According to revPBE, AlBNP (Cm) has a cell volume per atom of 12.3 Å³ per atom.

According to DFT-PBE, Ba2FeNbO6 (P4/mmm) (+0.8% biaxial strain in the (110) plane) has a cell volume per atom of 14.1 Å³ per atom.

At the CHGNet 0.3.0 (machine-learned potential) level, MoNbTi2S8 (C2/m) (-0.5% biaxial strain in the (100) plane) shows a cell volume per atom of 19.1 Å³ per atom.

According to DFT-PBEsol, NbHfC2 (R-3m) has a cell volume per atom of 11.5 Å³ per atom.

At the SevenNet-l3i5 (machine-learned potential) level, Na2H2OS (Pm) (remark: doubtful: it relaxed to a cell whose proportions differ from the given one's by over 8%) shows a cell volume per atom of 14.9 Å³ per atom.

At the DFT-PBEsol level, NbV2TaSi4 (Pmmm) (at 4 GPa) shows a cell volume per atom of 13.8 Å³ per atom.

At the MACE-MPA-0 (machine-learned potential) level, TaScO2 (Pnnm) (remark: doubtful: it relaxed to a cell whose proportions differ from the given one's by over 8%) shows a cell volume per atom of 11.5 Å³ per atom.

At the DFT-PBE level, TaWSe8 (P422) shows a cell volume per atom of 23.0 Å³ per atom.

According to WC, Mg5S4Se (Cm) has a cell volume per atom of 23.8 Å³ per atom.

At the PBE+D3(BJ) level, Bi4SSe3I4 (Pm) shows a cell volume per atom of 31.4 Å³ per atom.

According to PBE+D3(BJ), VZrS4 (P-3m1) (-0.5% biaxial strain in the (0001) plane) has a cell volume per atom of 18.9 Å³ per atom.

According to rev-vdW-DF2, CdGeSb2Se5 (P3m1) has a cell volume per atom of 25.3 Å³ per atom.

At the CHGNet 0.3.0 (machine-learned potential) level, InNbO4 (Cmmm) (at 15 GPa) shows a cell volume per atom of 11.9 Å³ per atom. Experimentally, InNbO4 (P2/c) at ambient pressure has a volume of 11.96 Å³/atom (diffraction).

At the PET-OMAD-S (machine-learned potential) level, zinc blende titanium monocarbide (F-43m) shows a cell volume per atom of 12.9 Å³ per atom. In experiments on TiC (Fm-3m), the volume is 10.13 Å³/atom (diffraction).

According to Tersoff (force field), 19H-silicon carbide (-1.5% biaxial strain in the (0001) plane) has a cell volume per atom of 10.1 Å³ per atom. Experiment gives unstrained SiC (P3m1) a volume of 10.34 Å³/atom (diffraction).

According to PET-OMat-S (machine-learned potential), SnTiBa2O6 (Pmm2) (+1% uniaxial strain along [001]) has a cell volume per atom of 14.2 Å³ per atom.

According to DFT (r2SCAN), Cd5MgS3Se3 (P3m1) has a cell volume per atom of 26.7 Å³ per atom.

According to DFT (r2SCAN), NiGdSb (F-43m) has a cell volume per atom of 21.6 Å³ per atom.

According to PBE+D3(BJ), 4H-ZnS (P63mc) (started as P63mc (form 2)) has a cell volume per atom of 19.6 Å³ per atom. In the lab, ZnS (P63mc) shows a volume of 19.81 Å³/atom (4-layer polytype, diffraction).

At the DFT-PBEsol level, Pd3CoSi4 (Pm) shows a cell volume per atom of 13.7 Å³ per atom.

At the MACE-MPA-0 (machine-learned potential) level, CuAgZr4 (C2/m) (+1.5% biaxial strain in the (010) plane) shows a cell volume per atom of 20.8 Å³ per atom.

According to DFT-PBEsol, HfGa4GeSi2O14 (Cm) has a cell volume per atom of 11.5 Å³ per atom.

According to PET-OMAD-S (machine-learned potential), BiGaTlI (P6_3mc) has a cell volume per atom of 36.3 Å³ per atom.

At the DFT (r2SCAN) level, TiZr3O6Te2 (Pm) (+1.6% biaxial strain in the (010) plane) shows a cell volume per atom of 17.3 Å³ per atom.